{"compound": "Pd2B", "space_group": "No. 58", "method": "r²SCAN", "lattice parameter a [angstrom]": 4.719, "b-axis length [angstrom]": 5.134, "lattice parameter c [angstrom]": 3.154, "density [g/cm³]": 9.721, "average nearest-neighbor distance ⟨d_NN⟩ [angstrom]": 2.112, "shortest B–X distance (X in the first shell) [angstrom]": 2.112, "experiment": "a = 4.692, b = 5.127, c = 3.11 Å (diffraction, on the paper's own axes), density 9.93 g/cm³ (anti-CaCl2 type, calculated from lattice constants, X-ray)"}
{"compound": "Zn2Sb2O7", "space_group": "No. 12", "system": "+2.4% [001] uniaxial strain", "method": "HSE", "lattice parameter a [angstrom]": 6.181, "b-axis length [angstrom]": 9.568, "lattice parameter c [angstrom]": 5.476, "density [g/cm³]": 4.992, "average nearest-neighbor distance ⟨d_NN⟩ [angstrom]": 1.927, "shortest Sb–X distance (X in the first shell) [angstrom]": 1.894}